Computed values

With PBEsol, we obtain for chalcopyrite CuInTe₂ a volume of 29.6 Å³/atom. As measured, CuInTe2 (I-42d) has a volume of 29.33 Å³/atom (diffraction).
With r2SCAN, we obtain for Na₂S₂Se₂SnZr (P2/m, No. 10) a volume of 23.5 Å³/atom.
With PBEsol, we obtain for C₄SiTiW₂ (P3m1, No. 156) (under biaxial strain of -1% in the (0001) plane) (remark: without LO-TO splitting) a highest zone-center phonon frequency of 768 cm-1.
Calculations on Al2NP (P-4m2) (-1.6% uniaxial strain along [100]) with r2SCAN (remark: doubtful: the average over energy may be far from the value at the Fermi level itself, and can even change the other way) yield a density of states within about 0.2 eV of the Fermi level of 0.081 states/eV per atom.
With HSE06, we obtain for ordered In₀.₂₅Ga₀.₇₅P₀.₅Sb₀.₅ (Amm2, No. 38) a mean electron effective mass of 0.06 m_e.
Calculations on CdHfIn₂O₆ (R3, No. 146) with PBEsol yield a formation energy of -2.05 eV/atom.
Calculations on Ga₂Ge₂O₇ (C2/m, No. 12) with r2SCAN (remark: without LO-TO splitting) yield a highest zone-center phonon frequency of 1088 cm-1.
Calculations on awaruite (FeNi₃) with PBEsol yield a net magnetic moment of 1.18 μB/atom. Experiment gives it a saturation moment per atom of 1.2 μB (Cu3Au type, ordered, approximate).